Calculated properties

At the DFT-PBE level, barium monosilicide (BaSi) (space group #63) ((001) in-plane biaxial strain of +1.5%) shows a density of states within about 0.2 eV of the Fermi energy of 0.346 states/eV per atom, a ΔE vs. the undeformed cell of 3.352 meV per atom and an avg. in-plane stress (+ = tension) of 1.114 GPa.
At the WC level, tin carbide (SnC) (space group #194) (remark: doubtful) shows a density of states within about 0.2 eV of the Fermi energy of 0.083 states/eV per atom.
According to DFT-PBEsol, C40 tantalum disilicide has a density of states within about 0.2 eV of the Fermi energy of 0.349 states/eV per atom, an arithmetic mean of the Voigt and Reuss shear moduli of 152.2 GPa, a VRH-averaged elastic modulus E of 363.1 GPa, a ΔE relative to the MoSi$_{2}$-type structure of -73.66 meV per atom, a Poisson's ratio from the Hill-averaged bulk and shear moduli of 0.193 and a longitudinal wave velocity of the polycrystalline aggregate of 6.599 km s⁻¹. Measurements on TaSi2 (P6222) find a shear modulus of 151 GPa (295 K, resonant ultrasound spectroscopy), a Young's modulus of 359 GPa (295 K, resonant ultrasound spectroscopy) and a Poisson's ratio of 0.19 (295 K, resonant ultrasound spectroscopy).
At the rev-vdW-DF2 level, VCoB2 (space group I-4m2) (at 5 GPa) shows a density of states within about 0.2 eV of the Fermi energy of 0.486 states/eV per atom.